Computed values

Formula & Space group & Case & Method & Remark & Result & experiment \\
\hline
ordered Ge$_{0.25}$Si$_{0.75}$ & C2/m & - & hybrid DFT (HSE06) & - & calculated smallest direct gap 1.414 eV & - \\
HfSnSi$_2$O$_8$ & I$\bar{4}$m2 & - & SG4 & - & calculated smallest direct gap 2.905 eV & - \\
Ag$_3$AuS$_2$ & R$\bar{3}$m & - & LC-ωPBE & - & calculated smallest direct gap 7.114 eV & - \\
AgP$_2$ & P2$_1$/c & under biaxial strain of +2% in the (100) plane, other dimensions fixed & hybrid DFT (HSE06) & - & calculated smallest direct gap 1.372 eV & - \\
LaYO$_2$Te & I4mm & - & hybrid DFT (HSE06) & - & calculated smallest direct gap 3.072 eV; hole mass (harmonic mean over directions) 0.461 m_e & - \\
Mg$_2$GaBiO$_6$ & R3 & - & Hartree-Fock+SOC & - & calculated smallest direct gap 11.55 eV & - \\
In$_5$GaSe$_3$S$_3$ & P3m1 & biaxial ε$_∥$ = +2.25%, (0001) plane & DFT (LDA) & doubtful: the gap is so narrow that the bands may be crossed or inverted & calculated smallest direct gap 0.047 eV & - \\
Be$_2$Zn$_3$Se$_5$ & R3m & - & hybrid DFT (HSE06) & - & calculated smallest direct gap 2.979 eV & - \\
Zn5S4Te & P3m1 & -2% uniaxial strain along [1-100] & hybrid DFT (HSE06) & - & calculated smallest direct gap 0.952 eV; energy relative to the unstrained cell 2.345 meV/atom; uniaxial stress, positive in tension -1.724 GPa & - \\
AlB2P2As & I-4m2 & +2% biaxial strain in the (001) plane & WC & - & calculated smallest direct gap 0.601 eV & - \\
GaB$_2$As$_3$ & P3m1 & fixed GaB$_2$P$_3$ cell & TASK & - & calculated smallest direct gap 1.337 eV & - \\
AlN & Fm$\bar{3}$m & under biaxial strain of -1.5% in the (111) plane, other dimensions fixed & hybrid DFT (HSE06) & - & calculated smallest direct gap 7.708 eV & AlN (F-43m): smallest direct gap 5.93 eV (film, spectroscopic ellipsometry) \\
Al$_7$P$_4$Sb$_3$ & R3m & fixed Ga$_7$P$_4$Sb$_3$ cell & hybrid DFT (HSE06) & - & calculated smallest direct gap 1.149 eV & - \\
AgAlO2 & I-42d & - & OFR2 & - & calculated smallest direct gap 0.927 eV & - \\
WSnO$_4$ & Pnna & - & hybrid DFT (HSE06) & doubtful: two programs disagree under PBEsol & calculated smallest direct gap 2.409 eV & WSnO4 (β, P213): optical gap 2.91 eV (powder, microcubes) \\
CdZnTe2 & Pmn21 & - & HSE03 & - & calculated smallest direct gap 1.567 eV & - \\
Pb2Zn2SSe3 & R3m & - & HISS+SOC & - & calculated smallest direct gap 1.653 eV; hole mass (harmonic mean over directions) 0.486 m_e & - \\
Cd$_2$BiSbO$_6$ & R$\bar{3}$ & - & DFT (r2SCAN) & - & calculated smallest direct gap 2.433 eV & - \\
MgZnO2 & P4/nmm & +1.5% uniaxial strain along [100] & hybrid DFT (HSE06) & - & calculated smallest direct gap 4.642 eV & MgZnO2 (alloy, P63mc): band gap 4.5 eV (film) \\
MgHg$_2$Zn$_3$S$_6$ & P3m1 & 2 GPa & GW (G0W0 from HSE06) & - & calculated smallest direct gap 2.236 eV & - \\
ordered Mg$_{0.75}$Cd$_{0.25}$S$_{0.25}$Te$_{0.75}$ & R3m & fixed Mg$_3$ZnSTe$_3$ cell & DFT (r2SCAN) & - & calculated smallest direct gap 2.314 eV & - \\
C11b FeAl$_2$ & - & - & hybrid DFT (HSE06) & - & calculated smallest direct gap 1.695 eV & - \\
Ag$_2$CaSiTe$_4$ & I$\bar{4}$2m & - & vdW-DF-cx & - & calculated smallest direct gap 1.166 eV & - \\
wurtzite BeS & P63mc & -1.5% biaxial strain in the (11-20) plane & SCAN0 & - & calculated smallest direct gap 7.210 eV; energy relative to the unstrained cell 4.874 meV/atom; mean in-plane stress, positive in tension -3.699 GPa & - \\
RbN$_3$ & R$\bar{3}$m & fixed KN$_3$ cell & DD-PBE0 & - & calculated smallest direct gap 7.906 eV & - \\
In$_2$Al$_2$N$_3$P & Cm & - & HISS+SOC & - & calculated smallest direct gap 1.172 eV & - \\
Cd5ZnS5Se & P3m1 & - & GLLB-SC & - & calculated smallest direct gap 2.289 eV & - \\
PtSe$_2$Br$_6$ & P$\bar{1}$ & - & rev-vdW-DF2 & - & calculated smallest direct gap 1.058 eV & - \\
Ca$_2$Ge & Fm$\bar{3}$m & biaxial ε$_∥$ = +0.75%, (001) plane & LC-ωPBE & - & calculated smallest direct gap 5.062 eV & - \\
InBN2 & P-4m2 & at 4.5 GPa & GW (G0W0 from PBEsol) & - & calculated smallest direct gap 1.655 eV & - \\
CdSiF$_6$ & R$\bar{3}$ & - & hybrid DFT (HSE06) & - & calculated smallest direct gap 7.749 eV; hole mass (harmonic mean over directions) 2.586 m_e & - \\
Hf$_2$TiS$_5$Se & Cm & - & vdW-DF-cx & - & calculated smallest direct gap 0.468 eV & - \\